DFT results

- Ti<sub>5</sub>Fe<sub>11</sub>O<sub>24</sub> (P1), V<sub>O</sub><sup>×</sup> defect, O-rich: DFT-r2SCAN formation energy 4.4 eV
- Os (P63/mmc): DFT-r2SCAN shear modulus G 280 GPa, elastic modulus 691 GPa; vs lab value: shear modulus = 275.2 GPa (single crystal, Hill average of measured single-crystal constants), Young's modulus = 620 GPa (hexagonal, 298 K)
- Tm<sub>2</sub>OS<sub>2</sub> (P2<sub>1</sub>/c): DFT-HSE06 (remark: 4f levels left out) calculated E<sub>gap</sub> 3.7 eV
- GaY<sub>2</sub>SbO<sub>7</sub> (Imma), ion: O, by: vacancy, directions: 3: r²SCAN (on a learned potential's structures, which DFT didn't relax again where its forces were small, with any size correction from that potential's own relaxations) E<sub>m</sub> (O vacancy, 3D) 2.21 eV
- Cs2Cd2O3 (P21/c), (001) surface: DFT-r2SCAN specific surface energy 0.4 J/m²
- GaCo<sub>5</sub>Mn<sub>4</sub> (P4/mmm), (001) face: DFT-r2SCAN specific surface energy 2.0 J/m²
- NaAlMo2O8 (C2/c): r²SCAN+rVV10 m*<sub>DOS</sub>,e 6.22 m_e, DOS effective mass m<sub>d</sub>* for holes 6.66 m_e, smallest splitting between the lowest and next conduction bands near the conduction band minimum 0.07 eV, electron effective mass in the lightest direction 3.17 m_e, electron effective mass in the heaviest direction 45.99 m_e, abs(E<sub>c</sub>↑ − E<sub>c</sub>↓) 0.00 eV
- LiAl5 (P6/mmm), (20-21) surface: r²SCAN+rVV10 specific surface energy 0.8 J/m²